DFT results

formula & symmetry & case & lab value & method & volume per atom [Å^3/atom] \\
\hline
hexagonal NV$_2$Zn & P6$_3$/mmc, No. 194 & - & - & SG4 & 11 \\
tetragonal Si & P4$_3$2$_1$2, No. 96 & - & Si (Fd-3m): volume = 20.02 Å³/atom (298 K, diffraction) & r2SCAN & 18 \\
tetragonal CaGe$_2$PtSi & I4mm, No. 107 & (110) biaxial strain, ε = +1.2% & - & r2SCAN & 19 \\
antifluorite CMg$_2$ & - & - & - & r2SCAN & 13 \\
rhombohedral LiRhSSe & R3m, No. 160 & - & - & PBEsol & 17 \\
LaScPt2Zn & I-4m2 & -1.5% biaxial strain in the (001) plane & - & rMS-RPBEl & 21 \\
Y10PN & P2/m & +3% biaxial strain in the (001) plane & - & PBEsol & 29 \\
tetragonal ordered YCoSi$_{0.75}$Ge$_{0.25}$ & I4mm, No. 107 & - & - & r2SCAN & 18 \\
C49 Ge$_2$Hf & - & (001) biaxial strain, ε = -1.5% & unstrained Ge2Hf (Cmcm): volume = 18.03 Å³/atom (diffraction) & HISS & 17 \\
trigonal HfI$_6$Ru & P$\bar{3}$1m, No. 162 & (0001) biaxial strain, ε = +1.5% & - & r²SCAN+D3(BJ) & 37 \\
4H-Ge & - & -2.4% [11$\bar{2}$0] uniaxial strain & unstrained Ge (Fd-3m): volume = 22.64 Å³/atom (298 K, diffraction) & Tersoff (force field) & 22 \\
SrPt3Al2 & P6/mmm & - & volume = 18.02 Å³/atom (293 K, diffraction) & mBEEF & 18 \\
rhombohedral CrF$_6$Zn & R$\bar{3}$, No. 148 & - & - & PBEsol & 12 \\
orthorhombic BeCdSe$_2$ & Pmc2$_1$, No. 26 & - & - & PET-OMat-S (machine-learned potential) & 23 \\
Ga2O3 & Ia-3 & at 4.5 GPa & Ga2O3 (C2/m) at ambient pressure: volume = 10.44 Å³/atom (273 K, diffraction) & GFN1-xTB (tight binding) & 10 \\
Pb4S3Te & R3m & - & - & r2SCAN & 34 \\